First-principles data

r2SCAN+U run on monoclinic NaNiO2 (remark: in its own antiferromagnetic order) finished: net moment = 0.00 μB per atom
QSGW with the vertex run on tetragonal TlSe, cell and ions relaxed in r2SCAN+rVV10 finished: calculated band gap = 0.76 eV [observed: band gap 0.74 eV (298 K)]
PBE0 run on zincblende GaAs (remark: without LO-TO splitting) finished: top optical phonon = 270 cm⁻¹ [observed: highest zone-centre phonon 269.1 cm⁻¹ (polycrystal, 295 K, micro-Raman)]
HSEsol run on RbTiO(PO4) in #33 finished: lattice constant a = 12.868 Å, lattice constant b = 6.461 Å, lattice constant c = 10.477 Å [observed: a = 12.963, b = 6.503, c = 10.562 Å (293 K, diffraction, on the paper's own axes)]
B3LYP run on NaV2O4 in #15 finished: Debye temperature = 483 K
GGA-PBE run on ScPd in Pm-3m finished: energy of formation = -0.90 eV per atom [observed: formation enthalpy -178.6 kJ/mol (powder, direct synthesis calorimetry)]
DFT-LDA run on PdSe in #135 finished: energy of formation = -0.33 eV per atom
optB88-vdW run on B1 LiCl finished: elastic constant C33 = 61.5 GPa, elastic constant C44 = 26.7 GPa, elastic constant C66 = 26.7 GPa [observed: C44 24.6 GPa (rock-salt, single crystal, 298 K)]
LAK run on chalcopyrite ZnSiP2 in I-42d finished: lattice constant a = 5.436 Å, lattice constant c = 10.530 Å [observed: a = 5.4, c = 10.441 Å (chalcopyrite, 298 K)]
r2SCAN0 run on layered perovskite Sr2RuO4 in #139 finished: spin moment of Ru = 1.08 μB
QSGW run on MgO in #225, r2SCAN-optimized structure finished: calculated least direct gap = 9.64 eV [observed: band gap 7.8 eV (direct)]
r2SCAN+rVV10 run on orthorhombic Ni2Si finished: lattice constant a = 4.912 Å, lattice constant b = 3.692 Å, lattice constant c = 6.993 Å [observed: a = 5.001, b = 3.727, c = 7.054 Å (powder, Guinier X-ray diffraction, on the paper's own axes)]
vdW-DF2 run on β-NbPt3 finished: energy of formation = -0.62 eV per atom
r²SCAN run on Mn7SiO12 in #142 finished: energy of formation = -2.24 eV per atom [observed: formation enthalpy -4261 kJ/mol (braunite, powder, 298.15 K, phase equilibrium with third-law analysis)]
B3LYP run on BaZnOS in #63, r2SCAN-optimized structure finished: calculated least direct gap = 4.04 eV
rVV10 run on cuprostibite (Cu2Sb) finished: energy of formation = 0.07 eV per atom [observed: formation enthalpy -12 kJ/mol, or -0.04 eV/atom (thermochemical compilation)]
HSEsol run on EuPd2Si2 in I4/mmm finished: lattice constant a = 4.225 Å, lattice constant c = 9.831 Å [observed: a = 4.24, c = 9.863 Å (300 K, powder X-ray diffraction)]
PBE+D3 run on Li2B4O7 in #110 finished: elastic constant C33 = 41.8 GPa, elastic constant C44 = 53.8 GPa, elastic constant C66 = 54.7 GPa [observed: C33 55.4 GPa (tetragonal), C44 55 GPa (single crystal), C66 47.5 GPa (single crystal, 298 K)]
SCAN run on CdCl2 in #166 finished: lattice constant a = 3.846 Å, lattice constant c = 18.118 Å [observed: a = 3.85, c = 17.46 Å (CdCl2 type)]
HSEsol run on zincblende GaP in #216 finished: elastic constant C33 = 148 GPa, elastic constant C44 = 74.0 GPa, elastic constant C66 = 74.0 GPa [observed: C44 70.33 GPa (single crystal, 300 K)]
AM05 run on SiS2-type BeBr2 (remark: it relaxed far from the starting structure) finished: volume = 67.7 Å³ per atom [observed: volume 26.77 Å³/atom (diffraction)]
r2SCAN+rVV10 run on AgVO2(IO3)2 in #56 finished: energy of formation = -0.97 eV per atom
GGA-PBE run on tetragonal PbTiO3 finished: lattice constant a = 3.839 Å, lattice constant c = 4.783 Å [observed: a = 3.902, c = 4.143 Å (tetragonal perovskite)]
RPBE run on cubic CdF2 finished: static permittivity = 11.7 [observed: static permittivity 8.33 (300 K, at 0.1-10 MHz)]
HSE run on rocksalt KI finished: elastic constant C33 = 25.4 GPa, elastic constant C44 = 3.9 GPa, elastic constant C66 = 3.9 GPa [observed: C44 3.64 GPa (cubic, single crystal, 300 K)]
optB88-vdW run on EuCdGeSe4 in #40 finished: lattice constant a = 10.715 Å, lattice constant b = 10.581 Å, lattice constant c = 6.754 Å [observed: a = 10.752, b = 10.627, c = 6.674 Å (293 K, X-ray diffraction, on the paper's own axes)]
GGA-PBE run on monoclinic TaNi3 finished: volume = 12.4 Å³ per atom [observed: TaNi3 (Pmmn): volume 12.22 Å³/atom (diffraction)]
HSEsol run on Ti3GeC2 in #194 finished: net moment = 0.00 μB per atom
r²SCAN run on YNi2B2C in #139 finished: bulk modulus = 195 GPa [observed: bulk modulus 201.6 GPa (single crystal, 77 K, from ultrasonic single-crystal elastic constants)]
PBEsol, Reuss's bound at 300 K, on the crystal relaxed again in that run on skutterudite CoAs3 in #204 finished: bulk modulus = 125 GPa [observed: bulk modulus 101 GPa (skutterudite)]
optB86b-vdW run on CrF2 in #14 finished: net moment = 1.33 μB per atom
SCAN run on FeB-type TiSi in Pnma finished: volume = 14.7 Å³ per atom